DFT results

[r²SCAN] hedenbergite (CaFeSi2O6), uniaxially strained by -2.25% along [001]: maximum atom-resolved spin moment = 3.678 Bohr magnetons, energy relative to the unstrained structure = 3.074 meV per atom, uniaxial stress (+ tensile, − compressive) = -3.898 GPa
[LDA] rhombohedral InFe3O6 in R3, rhombohedral, +3% biaxial (0001) strain at constant perpendicular cell length: maximum atom-resolved spin moment = 3.841 Bohr magnetons
[PBE+U] VFe8Zn3O16 in P-4m2: maximum atom-resolved spin moment = 4.300 Bohr magnetons
[PBE] orthorhombic La2Fe2Zn3Pb in Cmcm, orthorhombic: maximum atom-resolved spin moment = 2.270 Bohr magnetons
[HSE06] V2Se3Te, sheet, constrained to the Mo2Se3Te lattice (remark: doubtful: the run may have ended in a false, metastable or unconverged electronic or spin state): maximum atom-resolved spin moment = 1.488 Bohr magnetons
[PBE+U] YMn4Cu3O12 in Im-3: maximum atom-resolved spin moment = 3.740 Bohr magnetons
[PBE] rhombohedral CoNiTi2O6 in R3, rhombohedral, [1-100], [11-20] shear strain component = +2.25%: maximum atom-resolved spin moment = 2.538 Bohr magnetons, energy relative to the unstrained structure = 1.105 meV per atom, shear stress σ_s = 1.562 GPa
[PBE+U] CrSBr, sheet: maximum atom-resolved spin moment = 2.976 Bohr magnetons
[WC] tetragonal EuAl4 in I4/mmm, tetragonal: maximum atom-resolved spin moment = 6.736 Bohr magnetons
[PBEsol] rhodochrosite (MnCO3) in R-3c: maximum atom-resolved spin moment = 4.361 Bohr magnetons; vs experiment: ordered moment = 5 μB (calcite, for Mn)
[PBE+U] KCoP2O7 in P-1: maximum atom-resolved spin moment = 3.090 Bohr magnetons
[r²SCAN] monoclinic Ba2CaV3O9 in C2/m, monoclinic: maximum atom-resolved spin moment = 1.070 Bohr magnetons
[PBE] Co6PAs3 in Cmc21: maximum atom-resolved spin moment = 0.600 Bohr magnetons
[PBE] orthorhombic YMo2Fe10 in Immm, orthorhombic: maximum atom-resolved spin moment = 2.470 Bohr magnetons; vs experiment: YMo2Fe10 (alloy, I4/mmm): ordered moment = 1.9 μB (for Fe, 6 K, neutron powder diffraction)
[PBEsol+U] tetragonal PbCrO2 in P4/mmm, tetragonal: maximum atom-resolved spin moment = 3.562 Bohr magnetons
[PBE] orthorhombic Ta3Cr3Ga2 in Pmm2, orthorhombic (remark: doubtful): maximum atom-resolved spin moment = 0.284 Bohr magnetons